{"formula": "NiSi₃Sr", "sg": "I4mm, no. 107", "xc": "r2SCAN", "remark": "without LO-TO splitting", "top zone-centre optical mode [cm⁻¹]": 352}
{"formula": "Ca₂N₃Nb", "sg": "Cmc2₁, no. 36", "case": "at 600 K", "xc": "r2SCAN", "κ_lat (a axis) [W/m·K]": 6.2, "lattice contribution to the b-axis thermal conductivity [W/m·K]": 7.2, "κ_L,c [W/m·K]": 10}
{"formula": "thallous thiocarbonate (Tl₂CS₃)", "sg": "C2/c, no. 15", "xc": "r2SCAN+rVV10", "remark": "without LO-TO splitting", "top zone-centre optical mode [cm⁻¹]": 916}
{"formula": "BaFScSe₂", "sg": "P4/mmm, no. 123", "xc": "r2SCAN + spin-orbit coupling", "S_undoped(600 K) [uV/K]": -134, "S_undoped(900 K) [uV/K]": -112}
{"formula": "CSeY₂", "sg": "R3̄m, no. 166", "case": "at 300 K", "xc": "r2SCAN", "κ_ph [W/m·K]": 9.6, "isotopically pure κ_ph [W/m·K]": 10, "lattice thermal conductivity at a grain size of 100 nm [W/m·K]": 6.9, "thermal diffusivity of the lattice [mm²/s]": 5.2, "constant-volume heat capacity [MJ/(m³ K)]": 1.84, "anharmonic linewidth/frequency (heat-capacity-weighted, %)": 1.6}
{"formula": "Ba₃Mg₂O₁₄Si₄Sr", "sg": "Cm, no. 8", "xc": "r2SCAN", "remark": "signs depend on the cell's orientation", "ionic Pockels coefficient r11 [pm/V]": 0.35, "ionic Pockels coefficient r42 [pm/V]": 0.30, "ionic Pockels coefficient r21 [pm/V]": -0.21, "ionic Pockels coefficient r51 [pm/V]": -0.23, "ionic Pockels coefficient r23 [pm/V]": 0.19, "ionic Pockels coefficient r62 [pm/V]": -0.06}
{"formula": "Cd₂CuGaSe₄", "sg": "I4̄2m, no. 121", "case": "mobile electrons", "xc": "HSE06 + spin-orbit coupling", "600 K Seebeck coefficient when doped to 1e+18 carriers per cubic centimeter [uV/K]": -310, "600 K Seebeck coefficient when doped to 1e+19 carriers per cubic centimeter [uV/K]": -136, "600 K Seebeck coefficient when doped to 1e+20 carriers per cubic centimeter [uV/K]": -42}
{"formula": "YScO2Te", "sg": "P21/m", "case": "electrons", "xc": "HSE06 + spin-orbit coupling", "900 K Seebeck coefficient when doped to 1e+18 carriers per cubic centimeter [uV/K]": -653, "900 K Seebeck coefficient when doped to 1e+19 carriers per cubic centimeter [uV/K]": -456, "900 K Seebeck coefficient when doped to 1e+20 carriers per cubic centimeter [uV/K]": -263, "900 K Seebeck coefficient when doped to 1e+21 carriers per cubic centimeter [uV/K]": -108}
{"formula": "BT4 (BaTi₄O₉)", "sg": "Pmmn, no. 59", "xc": "r2SCAN", "hole polaron coupling constant α": 5.9, "dimensionless Fröhlich coupling strength for conduction electrons": 4.2}
{"formula": "B₂Ba₂MnO₆", "sg": "R3̄m, no. 166", "xc": "r2SCAN+U", "Ba phonon band center [cm⁻¹]": 104, "Mn phonon band center [cm⁻¹]": 189, "B phonon band center [cm⁻¹]": 881, "O phonon band center [cm⁻¹]": 441}
{"formula": "CaGe2O5", "sg": "P-1", "xc": "r2SCAN", "main Raman peak position [cm⁻¹]": 825, "area % of the strongest Raman peak": 20, "scattering efficiency of the most intense Raman band [×10⁻⁹ per cm per sr]": 64, "total Raman scattering efficiency [×10⁻⁹ per cm per sr]": 320, "average electronic dielectric constant": 3.54}
{"formula": "Sn4GeTe5", "sg": "I4", "xc": "HSE06 + spin-orbit coupling", "undoped a-axis Seebeck coefficient at 300 K [uV/K]": 139, "undoped a-axis Seebeck coefficient at 600 K [uV/K]": 121, "undoped a-axis Seebeck coefficient at 900 K [uV/K]": 89, "c-axis Seebeck coefficient α_c (undoped, T = 300 K) [uV/K]": -22, "c-axis Seebeck coefficient α_c (undoped, T = 600 K) [uV/K]": 15, "c-axis Seebeck coefficient α_c (undoped, T = 900 K) [uV/K]": 28}
{"formula": "Si7C", "sg": "P-43m", "xc": "r2SCAN + spin-orbit coupling", "remark": "The undoped crystal's own electrons and holes change the coefficient by 10 μV/K or more up to 10²⁰ per cm³ at 300 K, up to 10²⁰ at 600 K and up to 10²⁰ at 900 K, and the second set's often at heavier doping and lower temperature too. Those values hang on the overlap, and on giving electrons and holes the same relaxation time. r2SCAN can close a real gap. HSE06 gives these bands a gap of 0.20 eV", "undoped electrical conductivity over relaxation time at 300 K [×10¹⁸ per Ω m s]": 8.9, "undoped electrical conductivity over relaxation time at 600 K [×10¹⁸ per Ω m s]": 11, "undoped electrical conductivity over relaxation time at 900 K [×10¹⁸ per Ω m s]": 15}
{"formula": "Ni₃PdSi₄", "sg": "P2₁/m, no. 11", "case": "Pd 3d photoelectron line, reference: palladium, in space group 225", "xc": "r2SCAN", "Fermi-level-referenced binding energy (BE) [eV]": 337.81, "core-level shift [eV]": 2.73, "initial-state contribution to the core-level shift [eV]": 2.01, "core-level shift due to final-state effects [eV]": 0.72}
{"formula": "ordered Hg₀.₅Cd₀.₅Se", "sg": "Pmn2₁, no. 31", "case": "holes", "xc": "HSE06 + spin-orbit coupling", "600 K Seebeck coefficient when doped to 1e+18 carriers per cubic centimeter [uV/K]": 559, "600 K Seebeck coefficient when doped to 1e+21 carriers per cubic centimeter [uV/K]": 78}
{"formula": "Ruddlesden–Popper Ba₃O₇Sn₂", "xc": "HSE06", "ion-clamped dielectric constant": 3.93, "RI": 1.98, "double refraction": 0.011, "sub-gap reflectivity R": 0.109, "electronic polarizability [Å³ per formula unit]": 21.9}
{"formula": "Ba₂F₆Mn", "sg": "P3̄m1, no. 164", "xc": "r2SCAN+U", "remark": "has imaginary modes", "most negative phonon frequency [cm⁻¹]": -93, "high-frequency edge of the phonon DOS [cm⁻¹]": 450}
{"formula": "O₄RuSr", "sg": "I4₁/a, no. 88", "xc": "r2SCAN", "pressure coefficient dω/dp of the highest optical phonon [cm-1/GPa]": 3.6, "Grüneisen parameter γ_i of the highest-wavenumber mode": 0.31, "minimum of −∂ln ω_i/∂ln V over modes with ω_i ≥ 50 cm-1": -5.5, "bulk modulus B [GPa]": 73}
{"formula": "pyrite-type N₂Si", "case": "holes", "xc": "HSE06 + spin-orbit coupling", "600 K Seebeck coefficient when doped to 1e+18 carriers per cubic centimeter [uV/K]": 731, "600 K Seebeck coefficient when doped to 1e+19 carriers per cubic centimeter [uV/K]": 532, "600 K Seebeck coefficient when doped to 1e+20 carriers per cubic centimeter [uV/K]": 335, "600 K Seebeck coefficient when doped to 1e+21 carriers per cubic centimeter [uV/K]": 145}
{"formula": "BiSbTe", "sg": "Pnma, no. 62", "case": "holes", "xc": "HSE06 + spin-orbit coupling", "300 K Seebeck coefficient when doped to 1e+18 carriers per cubic centimeter [uV/K]": -16, "300 K Seebeck coefficient when doped to 1e+19 carriers per cubic centimeter [uV/K]": 0, "300 K Seebeck coefficient when doped to 1e+20 carriers per cubic centimeter [uV/K]": 75, "300 K Seebeck coefficient when doped to 1e+21 carriers per cubic centimeter [uV/K]": 21}
{"formula": "La₂MoO₆", "sg": "P2₁/c, no. 14", "xc": "r2SCAN", "La RMS displacement per axis at 298 K [Å]": 0.094, "Mo RMS displacement per axis at 298 K [Å]": 0.085, "O RMS displacement per axis at 298 K [Å]": 0.101}
{"formula": "LiCdBO3", "sg": "P-6", "xc": "r2SCAN", "remark": "signs depend on the cell's orientation", "piezoelectric charge constant (d11) [pC/N]": 0.3, "piezoelectric charge constant (d22) [pC/N]": -4.4}
{"formula": "CoOSeSr", "sg": "P6₃mc, no. 186", "case": "at 600 K", "xc": "r2SCAN", "median v_g of heat-carrying phonons along the direction of lowest κ [km s⁻¹]": 1.8, "median phonon lifetime (heat-carrying modes, minimum-κ direction) [ps]": 5.3}
{"formula": "NaNiO₆WY", "sg": "P2₁, no. 4", "xc": "r2SCAN+U", "computed smallest valence-to-conduction band separation at the same k-point [eV]": 3.51, "computed fundamental gap including spin–orbit effects [eV]": 3.37}
{"formula": "Ge₂Ni₃Sr", "sg": "P6₃/mmc, no. 194", "xc": "r2SCAN", "TCR at 300 K [% per K]": 0.36, "electrical resistivity at 77 K [μΩ-cm]": 2.3, "8 nm wire resistivity at 300 K along the best of three axes [μΩ-cm]": 15, "300 K current-weighted mean free path of conduction electrons [nm]": 10, "Drude relaxation time at 300 K [fs]": 16, "electronic heat conductivity λ_e at 300 K by the Wiedemann–Franz–Lorenz law [W/m·K]": 58}
{"formula": "STi₂", "sg": "Pnnm, no. 58", "case": "at 300 K", "xc": "r2SCAN", "remark": "metallic, and in good metals electrons carry most of the heat; the lattice part leaves out scattering by electrons, so may be too high", "PBEsol Wiedemann-Franz electronic thermal conductivity κ_el at 300 K [W/m·K]": 8.7, "κ_ph [W/m·K]": 11, "isotopically pure κ_ph [W/m·K]": 12, "lattice thermal conductivity at a grain size of 100 nm [W/m·K]": 7.5, "thermal diffusivity of the lattice [mm²/s]": 4.5, "constant-volume heat capacity [MJ/(m³ K)]": 2.47, "anharmonic linewidth/frequency (heat-capacity-weighted, %)": 0.41}
{"formula": "magnesium gallium selenide (MgGa₂Se₄)", "sg": "I4̄, no. 82", "xc": "HSE06", "ion-clamped dielectric constant": 5.75, "RI": 2.40, "double refraction": 0.057, "sub-gap reflectivity R": 0.169, "electronic polarizability [Å³ per formula unit]": 25.7, "experiment": "size of the birefringence = 0.048 (at 546 nm, polarizing microscope with Berek compensator)"}
{"formula": "NaNbSeS", "sg": "P63mc", "case": "at 300 K", "xc": "r2SCAN", "median v_g of heat-carrying phonons along the κ_max direction [km s⁻¹]": 2.3, "median relaxation time τ of the heat carriers in the direction of maximum thermal conductivity [ps]": 11}
{"formula": "Zn4TeSe3", "sg": "P-43m", "xc": "r2SCAN+rVV10 and r2SCAN", "mean energy of the longitudinal polar phonons [meV]": 30}
{"formula": "O₆TeTiZn", "sg": "P3̄1c, no. 163", "case": "at 300 K", "xc": "r2SCAN", "κ_lat (a axis) [W/m·K]": 3.6, "lattice contribution to the b-axis thermal conductivity [W/m·K]": 3.6, "κ_L,c [W/m·K]": 2.9}
{"formula": "AlRhF6", "sg": "R-3", "case": "electrons", "xc": "r2SCAN + spin-orbit coupling", "remark": "The electrons are so heavy that they may hop rather than move in bands, which the calculation assumes", "maximum power factor divided by relaxation time at 300 K [×10¹⁰ W/(m K² s)]": 17, "maximum power factor divided by relaxation time at 600 K [×10¹⁰ W/(m K² s)]": 18, "maximum power factor divided by relaxation time at 900 K [×10¹⁰ W/(m K² s)]": 15}
{"formula": "Bi2TeO6", "sg": "P21/c", "case": "electrons", "xc": "r2SCAN + spin-orbit coupling", "300 K Seebeck coefficient when doped to 1e+18 carriers per cubic centimeter [uV/K]": -691, "300 K Seebeck coefficient when doped to 1e+19 carriers per cubic centimeter [uV/K]": -492, "300 K Seebeck coefficient when doped to 1e+20 carriers per cubic centimeter [uV/K]": -297, "300 K Seebeck coefficient when doped to 1e+21 carriers per cubic centimeter [uV/K]": -118}